Simulation summary

Na3As (Pm-3m) by PET-OMAD-S (machine-learned potential) (remark: without LO-TO splitting) => top zone-centre optical mode 246 cm^-1
CaAgSCl (R-3m) by rVV10 => harmonic average of the effective mass of holes over crystal directions 0.979 m_e, shear modulus (VRH average) 17.32 GPa, E$_{Hill}$ 44.79 GPa, single-crystal elastic constant C11 73.38 GPa, single-crystal elastic constant C12 34.02 GPa
PbAgAsO$_{4}$ (P$\bar{1}$) by HSE06 => calculated E$_{gap}$ 3.41 eV
ZnCrNb$_{2}$ (P4/mmm), constrained to the Nb$_{2}$MoZn lattice by HSE06 => calculated E$_{gap}$ 0.00 eV
Al$_{5}$BN$_{6}$ (P31m), uniaxial strain ∥ [0001]: +3%, transverse dimensions constant by r2SCAN => calculated E$_{g}$ (direct) 5.071 eV
PtAlSn (F-43m) by r2SCAN => cell parameter a 6.167 Å, mass per unit volume 9.652 g/cm3, average nearest-neighbor distance 2.670 Å
SbAlSe$_{3}$ (R3m) by LDA => calculated E$_{gap}$ 0.51 eV
YAs2P (Pm) by r2SCAN => D(E) averaged from about 0.2 eV below to about 0.2 eV above E$_{F}$ 0.040 states/eV per atom
NiRh$_{2}$CoLa$_{2}$ (C2/m) by r2SCAN => cell volume per atom 17.3 A^3/atom
Li3YAs2 (P-3m1) by HSE06 => calculated E$_{g}$ (direct) 1.817 eV
Cu8Al (I4/mmm) by GFN1-xTB (tight binding) => incompressibility 59 GPa
AgMnO2 (C2/m), +1% biaxial strain in the (100) plane by PBEsol (remark: not the ground state) => D(E) averaged from about 0.2 eV below to about 0.2 eV above E$_{F}$ 0.236 states/eV per atom, average electron speed at the Fermi level 2.275 10⁵ m/s, DOS spin polarization near E$_{F}$ 23.72 %, maximum site-projected spin moment 3.321 μ_B, ΔE vs. the undeformed cell 1.472 meV atom⁻¹, ⟨σ$_{∥}$⟩ (tension positive) 1.774 GPa
V3CrW2 (Amm2) by WC => D(E) averaged from about 0.4 eV below to about 0.4 eV above E$_{F}$ 0.936 states/eV per atom
InCu$_{2}$AgSe$_{4}$ (I$\bar{4}$2m), constrained to the AgCd$_{2}$InSe$_{4}$ lattice by HSE06 => D(E) averaged from about 0.2 eV below to about 0.2 eV above E$_{F}$ 0.754 states/eV per atom
trigonal silver dicyanamide (AgC$_{2}$N$_{3}$) by HISS => calculated E$_{g}$ (direct) 5.259 eV
AgPt$_{3}$Pd (C2/c) by HSE06 => cell volume per atom 15.4 A^3/atom
ordered HgS$_{0.25}$Se$_{0.75}$ (Pm) by PET-MAD-S 1.6 (machine-learned potential) => incompressibility 48 GPa
CoB (Pnma), +0.8% biaxial strain in the (001) plane by rev-vdW-DF2 => D(E) averaged from about 0.2 eV below to about 0.2 eV above E$_{F}$ 0.236 states/eV per atom, ΔE vs. the undeformed cell 1.482 meV atom⁻¹, ⟨σ$_{∥}$⟩ (tension positive) 3.858 GPa
HfO$_{2}$ (Pca2$_{1}$), -1% biaxial strain parallel to (100) by SCAN+rVV10 => cell volume per atom 10.7 A^3/atom; vs observed: unstrained HfO2 (P21/c): volume 11.53 Å³/atom (diffraction)
ordered Hf$_{0.5}$Zr$_{0.5}$O$_{2}$ (P2$_{1}$/m) by PBEsol => elastic Debye temperature θ$_{D}$ 463.5 K
Li$_{3}$Cl$_{2}$At (Imm2), -2.4% biaxial strain parallel to (001) by rev-vdW-DF2 => ΔE vs. the undeformed cell 1.162 meV atom⁻¹, ⟨σ$_{∥}$⟩ (tension positive) -0.355 GPa
CoPdCaP$_{2}$ (F222) by r2SCAN+rVV10 => D(E) averaged from about 0.4 eV below to about 0.4 eV above E$_{F}$ 0.348 states/eV per atom, DOS spin polarization near E$_{F}$ -19.25 %, maximum site-projected spin moment 1.471 μ_B
HgC2N2S2 (P-1, triclinic), same cell size and shape as MnC2N2S2 by MS1 => calculated E$_{gap}$ 2.34 eV
NiCuGe$_{3}$O$_{8}$ (Cm), -2.25% biaxial strain parallel to (100) by HSE06 => maximum distance from O to its first-shell neighbors 2.101 Å, out-of-plane strain ε$_{⊥}$ for the (100) orientation 1.571 %